formula & space group & case & measured & functional & remark & result \\
\hline
Mg4PdZn & C2/m & (100) surface, 10.0 Å film & - & GGA-PBEsol & - & N(E) within ~0.2 eV of E_F 0.343 states/eV per atom \\
H₂Li₂O₅Se & P2₁ & Hg at the Li position (site 1 of 2), x_Hg = 25% & - & GGA-PBEsol & - & average distance from the impurity site to the 4 nearest atoms 2.584 Å; volumetric strain based on volume per atom 4.685 % \\
YCu2Ge2 & I4/mmm & - & - & GGA-PBE & - & N(E) within ~0.2 eV of E_F 0.226 states/eV per atom \\
Ta2VC3 & Immm & (001) surface, 4.7 Å film & - & MACE-MPA-0 (machine-learned potential) & - & surface formation energy 2.90 J m⁻² \\
orthorhombic manganese phosphide & Pnma & (001)-oriented surface, 11.7 Å thick & - & MS2 & - & workfunction 4.97 eV \\
Pt2Ga3 & - & (0001) film, about 10 Å thick, with Ge for the outermost Ga & - & GGA-PBEsol & - & workfunction 4.54 eV \\
ZrTiO4 & Pmma & (100) surface, 5.8 Å film & - & GGA-PBEsol & - & EA 4.24 eV \\
N₈Si₅Sn & Pm & neutral Sn self-interstitial, pure-element reservoirs, 28-atom supercell & - & DFT-LDA & doubtful: it includes the strain energy of another functional's geometry & defect formation energy 3.86 eV \\
PtCuAl4 & P4/mmm & neutral H interstitial, 24-atom cell, from the pure elements & - & GGA-PBEsol & - & defect formation energy 0.31 eV \\
titanium cobalt antimonide & R3m & Fe at the Co position, 25% Fe-doped, at a (111) biaxial strain of -2% (ordered structure's axes) & - & GGA-PBE & doubtful: the moment doesn't fit the electron count, so bands are partly filled on this k-mesh & total spin moment per cell 0.609 μB; maximum site-projected spin moment 0.539 μB \\
Ag3Pt & Pm-3m & (111) surface, 6.9 Å film & - & r²SCAN & - & workfunction 4.73 eV \\
D03 triiron silicide & - & - & - & GGA-PBE & doubtful & N(E) within ~0.2 eV of E_F 0.699 states/eV per atom; spin polarization near E_F -21.09 % \\
C₃GeSi₄ & Amm2 & As at the Ge position, substituted fraction x = 1/4 & - & rev-vdW-DF2 & - & N(E) within ~0.4 eV of E_F 0.104 states/eV per atom \\
titanium arsenide & P6₃/mmc & neutral Ti vacancy, arsenic-rich, 32 atoms/cell & - & PET-OMAD-S (machine-learned potential) & - & defect formation energy 0.49 eV \\
H₄Li₂Pd & I4/mmm & - & - & GGA-PBE & - & ΔE_f -0.30 eV/atom \\
AlAsGa₂P₂ & P3m1 & neutral P vacancy (next to 1 Al and 3 Ga), periodic cell with 24 atoms & - & GGA-PBE & doubtful: the moment doesn't fit the electron count, so bands are partly filled on this k-mesh & calculated highest occupied to lowest unoccupied eigenvalue gap 0.000 eV \\
nickel dioxide & I4/m & - & - & GGA-PBEsol & - & atomic volume 10.4 Å³ per atom \\
NiPtSi₂ & Pmn2₁ & (010)-oriented surface, 5.4 Å thick & - & GGA-PBE & - & surface formation energy 1.72 J m⁻² \\
ThB6 & Pm-3m & Hf substituting for Th, 1 in 4 & - & GGA-PBEsol & - & N(E) within ~0.4 eV of E_F 0.239 states/eV per atom \\
AlInN₄ScY & Cm & (010)-oriented surface, 8.8 Å thick & - & DFT-LDA & - & ionization potential (IP) 4.49 eV \\
B₂CoFe & Pmn2₁ & - & - & PET-OMat-S (machine-learned potential) & - & lowest zone-center optical phonon frequency (negative if imaginary) 188.3 cm⁻¹ \\
HfS₂Se₂Sn & - & nanosheet & - & GGA-PBE & - & unit cell dimension a 3.727 Å; cell parameter along the b axis 6.581 Å; mean nearest-neighbour distance 2.607 Å; thickness between the outermost atoms 3.219 Å; Hf–neighbour distance averaged over the 6 closest atoms 2.639 Å \\
rock-salt HfC & Fm-3m & - & formation enthalpy = -218.8 kJ/mol & r²SCAN & doubtful: it includes the strain energy of another functional's geometry & ΔE_f -1.14 eV/atom \\
As₃Ga₃In₂Sb₂ & P1 & Si at the Sb position (next to 1 Ga and 3 In), substituted fraction x = 1/6 & - & GGA-PBEsol & doubtful & substitution energy 0.65 eV \\
FH₃MgZn & Cm & - & - & r²SCANh & doubtful: it includes the strain energy of another functional's geometry & energy relative to the composition-weighted average of MgZnF₄ and MgZnH₄ in their P4̄21m forms 22.65 meV/atom \\
LiAgF4 & P21/c & (001) surface, 4.0 Å film & - & rev-vdW-DF2 & - & calculated electronic band gap 1.67 eV \\
Ba₂O₆TiZr & P4mm & neutral O vacancy (next to 1 Ti), periodic cell with 30 atoms & undoped Ba2O6TiZr (alloy, Pm-3m): band gap = 3.3 eV (diffuse reflectance) & GGA-PBEsol & doubtful: the moment doesn't fit the electron count, so bands are partly filled on this k-mesh & calculated largest gap near E_F 2.304 eV; calculated highest occupied to lowest unoccupied eigenvalue gap 0.000 eV \\
beta-cobalt aluminide & - & (110)-oriented surface, 10.0 Å thick & - & r²SCAN & - & workfunction 4.93 eV \\
Br₂Cs₂I₄Sn & Imm2 & (110)-oriented surface, 6.6 Å thick & - & GGA-PBEsol & - & EA 4.93 eV \\
NRuTa & P4/nmm & (100)-oriented surface, 4.5 Å thick & - & GGA-PBE & - & surface formation energy 2.68 J m⁻² \\
AgBr₄In & P2₁/c & - & - & PET-OMat-S+D3(BJ) (machine-learned potential) & - & Θ_D (elastic) 139.9 K \\
AlGaSb₂ & R3m & (112̄0)-oriented surface, 4.4 Å thick & - & GGA-PBE & - & calculated smallest direct gap 1.364 eV \\